Simulation summary

Within PET-MAD-S 1.6 (machine-learned potential), Hf₂AlC (hafnium aluminum carbide) (#194) (fixed Ta₂AlC cell) is found to have a bulk modulus of 217 GPa.
Within DFT-PBEsol, Hf₂Ti₂BiSb (hafnium titanium bismuth antimonide) (#107) is found to have a bulk modulus of 123 GPa.
Cu₂AlInO₄ (copper aluminum indium oxide) (#166) (fixed Cu₂InGaO₄ cell) was studied in DFT-PBEsol, where its bulk modulus equals 128 GPa.
Within DFT-PBEsol, ordered Ba₀.₈Ca₀.₂O (#87) is found to have a bulk modulus of 78 GPa.
the Al-W compound AlW₅ (#12) was studied in DFT-HSE06, where its bulk modulus equals 277 GPa.
Within DFT-PBEsol, Co2NiCuAl4 (Pmm2) is found to have a bulk modulus of 172 GPa.
ScHfAu₄Si₂ (scandium hafnium gold silicide) (#38) was studied in SevenNet-0 (machine-learned potential) (remark: doubtful: it relaxed to a cell whose proportions differ from the given one's by over 8%), where its bulk modulus equals 128 GPa.
Within r2SCAN+rVV10, ordered Ga₀.₅Sc₀.₅N (#164) is found to have a bulk modulus of 181 GPa.
YSc₂Ge₄ (yttrium scandium germanide) (#71) (fixed YSc₂Si₄ cell) was studied in PET-OMat-S (machine-learned potential), where its bulk modulus equals 117 GPa.
MgZn3Hg2S2Se4 (Cm) was studied in PET-OMat-S+D3(BJ) (machine-learned potential), where its bulk modulus equals 58 GPa.
Within DFT-r2SCAN, the Zn-Pt-Sn compound ZnPtSn (#216) is found to have a bulk modulus of 121 GPa.
Within PET-OMat-S (machine-learned potential), PtZn2Al (P63/mmc) is found to have a bulk modulus of 118 GPa.
the La-Cu compound LaCu₅ (#216) was studied in DFT-PBEsol, where its bulk modulus equals 114 GPa.
the Mg-Co-Sn compound MgCo₂Sn (#123) was studied in DFT-PBEsol, where its bulk modulus equals 144 GPa.
VRh (Pmma) (on the lattice of TaRh) was studied in DFT-r2SCAN, where its bulk modulus equals 112 GPa.
Within SevenNet-l3i5 (machine-learned potential), the W-Rh-Pd compound WRhPd₆ (#123) is found to have a bulk modulus of 197 GPa.
Within PET-MAD-S 1.6 (machine-learned potential), Al3Y3AgCuHg (P-6) is found to have a bulk modulus of 74 GPa.
the La-Au-Al compound La₂Au₆Al (#164) was studied in DFT-HSE06, where its bulk modulus equals 94 GPa.
the Hf-Al compound Hf₅Al₄ (#193) was studied in MACE-MPA-0 (machine-learned potential), where its bulk modulus equals 114 GPa.
Cd6S4SeTe (Cm) was studied in PET-OMat-S (machine-learned potential), where its bulk modulus equals 47 GPa.
Within MACE-MPA-0 (machine-learned potential), Fe3AlN4 (R3m) is found to have a bulk modulus of 116 GPa.
Within PET-OMAD-S (machine-learned potential), CoPTe (#198) is found to have a bulk modulus of 134 GPa.
Within DFT-PBEsol, TaNbInC (tantalum niobium indium carbide) (#164) is found to have a bulk modulus of 180 GPa.
GeO₆PbS (#149) was studied in MACE-MPA-0 (machine-learned potential), where its bulk modulus equals 117 GPa.
Within DFT-r2SCAN, NiAs-type MgSe (P63/mmc) is found to have a bulk modulus of 66 GPa. As measured, MgSe (Fm-3m) has a bulk modulus of 62.8 GPa (powder, energy-dispersive X-ray diffraction under pressure).
Within DFT-PBEsol, La₄In₅O₁₃ (lanthanum indium oxide) (#55) is found to have a bulk modulus of 144 GPa.
Within HSE12s, PbGe4O9 (C2) is found to have a bulk modulus of 119 GPa.
PbZn₂O₃ (lead zinc oxide) (#71) (fixed BaZn₂O₃ cell) was studied in DFT-HSE06, where its bulk modulus equals 108 GPa.
Within MACE-MPA-0 (machine-learned potential), Sr₄Bi₂O (strontium bismuth oxide) (#107) (remark: doubtful) is found to have a bulk modulus of 40 GPa.
Within PET-OMat-S (machine-learned potential), the V-Au compound V₄Au (#69) is found to have a bulk modulus of 170 GPa.
Within DFT-PBEsol, InGaAl₂Sb₄ (indium gallium aluminum antimonide) (#160) is found to have a bulk modulus of 50 GPa.
BGaNa₂O₄ (#82) was studied in DFT-PBEsol, where its bulk modulus equals 102 GPa.